With GFN1-xTB (tight binding), we obtain for beta1-trinickel silicide (ε_biax = -2% in the (110) plane) a volume of 12.5 Å³/atom.
With r2SCAN meta-GGA, we obtain for trigonal Zn₃Hg₃Se₄Te₂ (P3m1, trigonal) a volume of 28.0 Å³/atom.
With DFT-LDA, we obtain for tetragonal VTaTi₂N₂ (P4mm, tetragonal) a volume of 11.4 Å³/atom.
Calculations on BaLaMnRuO6 (I-4) with r2SCAN meta-GGA yield a volume of 12.7 Å³/atom.
With SevenNet-0 (machine-learned potential), we obtain for MnP-type palladium monogermanide (Pnma, orthorhombic) a volume of 16.6 Å³/atom. Experimentally, PdGe (Pnma) has a volume of 15.75 Å³/atom (diffraction).
Calculations on Ba2In3GaO8 (P3) with MACE-MPA-0+D3(BJ) (machine-learned potential) yield a volume of 18.7 Å³/atom.
Calculations on orthorhombic HfScNO₂ (I2₁2₁2₁, orthorhombic) with GGA-PBEsol yield a volume of 12.0 Å³/atom.
With r²SCAN+rVV10, we obtain for tetragonal Sc₅P₄S (I4/mmm, tetragonal) (under an applied pressure of 9 GPa) a volume of 17.1 Å³/atom.
With GGA-PBEsol, we obtain for cubic ordered Cd₀.₂₅Hg₀.₇₅S (P4̄3m, cubic) (ε_biax = -3% in the (110) plane) a volume of 24.6 Å³/atom.
With GGA-PBEsol, we obtain for tetragonal holmium polonide (I4/mmm, tetragonal) (ε_biax = +1% in the (001) plane) a volume of 32.7 Å³/atom. Measurements on unstrained HoPo (Fm-3m) find a volume of 29.79 Å³/atom (diffraction).
Calculations on trigonal AlFeNaH₆ (P312, trigonal) (ε_biax = +0.75% in the (0001) plane) with PET-MAD-S 1.6 (machine-learned potential) yield a volume of 9.0 Å³/atom.
With GGA-PBEsol, we obtain for trigonal CdHgMgS₃ (P3m1, trigonal) a volume of 24.3 Å³/atom.
With SCAN, we obtain for α-boron oxide (P3₁21, trigonal) (starting from the P3121 structure) a volume of 9.0 Å³/atom. Measurements on it find a volume of 9.05 Å³/atom (diffraction).
With rVV10, we obtain for 1T-platinum disulfide a volume of 19.1 Å³/atom. In experiments on it, the volume is 18.26 Å³/atom (diffraction).
With r2SCAN meta-GGA, we obtain for monoclinic Ni₃Co₄Cu (C2/m, monoclinic) a volume of 10.8 Å³/atom.
With GGA-PBEsol, we obtain for orthorhombic PbRb₂Sb₂ (Ibam, orthorhombic) a volume of 43.7 Å³/atom.
Calculations on Sb2Se2Te (R-3m) (at 2 GPa) with PBEsol+D3(BJ) yield a volume of 26.2 Å³/atom. As measured, Sb2Se2Te (R3m) at ambient pressure has a volume of 28.79 Å³/atom (diffraction).
Calculations on Mn5Fe2Co3 (P4/mmm) (-1% biaxial strain in the (100) plane) with GGA-PBEsol yield a volume of 10.8 Å³/atom.
With GGA-PBEsol, we obtain for face-centered cubic gold (under uniaxial strain of +1.2% in the [110] direction) a volume of 17.0 Å³/atom. As measured, unstrained Au (Fm-3m) has a volume of 16.88 Å³/atom (293 K, diffraction).
With rVV10, we obtain for laitakarite (Bi₄Se₃) (under uniaxial strain of +1.2% in the [0001] direction) a volume of 32.1 Å³/atom. Measurements on unstrained Bi4Se3 (R-3m) find a volume of 30.08 Å³/atom (diffraction).
Calculations on tetragonal VCaO₂H (P4/mmm, tetragonal) with GGA-PBEsol yield a volume of 10.1 Å³/atom.
Calculations on Hf2C3 (Cmcm) with r2SCAN meta-GGA yield a volume of 11.4 Å³/atom.
With GGA-PBEsol, we obtain for trigonal Zn₄CdMgSe₆ (P3m1, trigonal) (under uniaxial strain of -1.5% in the [11̄00] direction) a volume of 23.8 Å³/atom.
Calculations on rhombohedral ordered Bi₂S₀.₅Se₀.₅Te₂ (R3m, rhombohedral) (under uniaxial strain of -1% in the [112̄0] direction) with GFN1-xTB (tight binding) yield a volume of 27.9 Å³/atom.
With SOGGA, we obtain for orthorhombic Ti₄CuAgPtNi (Pmm2, orthorhombic) a volume of 14.4 Å³/atom.
With GGA-PBEsol, we obtain for Cd5MgSTe5 (Pmm2) a volume of 32.1 Å³/atom.
Calculations on VB4 (Immm) with optB88-vdW yield a volume of 7.9 Å³/atom.
With DFT-LDA, we obtain for tetragonal Al₂MnV (P4/mmm, tetragonal) (ε_biax = -3% in the (001) plane) a volume of 12.8 Å³/atom.
With r²SCAN+D3(BJ), we obtain for monoclinic C₁₂Cl₈N₄S₂ (C2/m, monoclinic) a volume of 16.7 Å³/atom.
With rev-vdW-DF2, we obtain for trigonal zirconium molybdate (P3̄m1, trigonal) (under uniaxial strain of -2% in the [112̄0] direction) a volume of 16.1 Å³/atom. In experiments on unstrained ZrMo2O8 (C2/c), the volume is 13.00 Å³/atom (diffraction).
With r²SCAN+D3(BJ)-ATM, we obtain for triclinic C₆H₂B₂Cl₂O₄ (P1̄, triclinic) (under an applied pressure of 4 GPa) a volume of 10.7 Å³/atom. When C6H2B2Cl2O4 (P-1) at ambient pressure is measured, the volume is 13.04 Å³/atom (100 K, diffraction).
Calculations on orthorhombic BiSb₃S₃Te₃ (Imm2, orthorhombic) (under an applied pressure of 4 GPa) with MACE-MPA-0 (machine-learned potential) yield a volume of 26.4 Å³/atom.